Computed values

ScZnInO4 (R3m), Pb substituting for Sc, 1 in 4; PBEsol (remark: doubtful); cell spin magnetic moment 0.120 μB; highest spin moment of any atom 0.020 μB
SSeW, neutral S vacancy in a sheet, 36-atom cell; PBEsol (remark: doubtful); electron affinity 4.43 eV
La3O6Y (P3m1, trigonal), neutral O vacancy (site 5 of 6), 40-atom cell; PBEsol; mean radial displacement of the defect's first coordination shell (positive outward) 0.076 angstrom; largest displacement of a host atom 0.091 angstrom
Li3Se3Tl (Pm-3m, cubic); PBEsol (remark: doubtful); electronic density of states near the Fermi level (within about 0.4 eV) 0.245 states/eV per atom
Br2CsI4RbSn (Cm, monoclinic); RPBE (remark: doubtful: it includes the strain energy of another functional's geometry); alloy formation enthalpy from the Imm2 parent compounds Cs2SnBr2I4 and Rb2SnBr2I4 -2.674 meV atom⁻¹
tetragonal STO (I4/mcm, tetragonal), (100) slab, 5.6 Å film; HSE03; calculated direct band gap 4.412 eV; vs experiment: bulk SrTiO3 (I4/mcm): band gap = 3.2 eV (single crystal, 4.2 K, spectroscopic ellipsometry)
AlBSb2 (R3m, rhombohedral); r²SCAN; a-axis lattice constant 4.034 angstrom; c 20.31 angstrom
MoRuV2 (Fm-3m, cubic), neutral Mo vacancy, 32-atom cell, from the pure elements; PBEsol; defect formation enthalpy ΔH_f 2.38 eV
TiAl (titanium aluminide) (P-6m2, hexagonal); PBEsol; V/N 16.2 Å3/atom
AlAs3Ga2, (11-20) thin film, about 8 Å thick ({110} on the underlying cubic axes), with N for the outermost As; LDA; calculated electronic band gap 0.00 eV
AuPt3 (Cmmm, orthorhombic); RPBE; electronic density of states near the Fermi level (within about 0.4 eV) 1.060 states/eV per atom
alpha-quartz GeO2 (P3121), (0001) surface, 9.5 Å film; PET-OMat-S (machine-learned potential); specific surface energy 0.49 J/m2
2H-MoTe2 (P63/mmc); PBE (remark: doubtful: it includes the strain energy of another functional's geometry); formation enthalpy -0.28 eV per atom; vs experiment: MoTe2 (P21/m): formation enthalpy = -84 kJ/mol (powder, 298.15 K, quoted from O'Hare and Hope)
TaIrO4 (Pmn21), V substituting for Ta, 1 in 4; PBE (remark: doubtful: the run may have ended in a false, metastable or unconverged electronic or spin state); electronic density of states near the Fermi level (within about 0.4 eV) 0.487 states/eV per atom; cell spin magnetic moment 0.008 μB; highest spin moment of any atom 0.001 μB
TlBiS2 (R-3m); r²SCAN; a-axis lattice constant 4.121 angstrom; c 22.28 angstrom; mass per unit volume 7.260 g/cc; mean NN distance 2.937 angstrom; average distance from Tl to its 6 nearest neighbors 3.206 angstrom; vs experiment: a = 4.1, c = 21.9 Å (x-ray diffraction)
1T-Li2MnO2; PBEsol; a-axis lattice constant 3.167 angstrom; c 5.234 angstrom; vs experiment: a = 3.195, c = 5.303 Å (diffraction)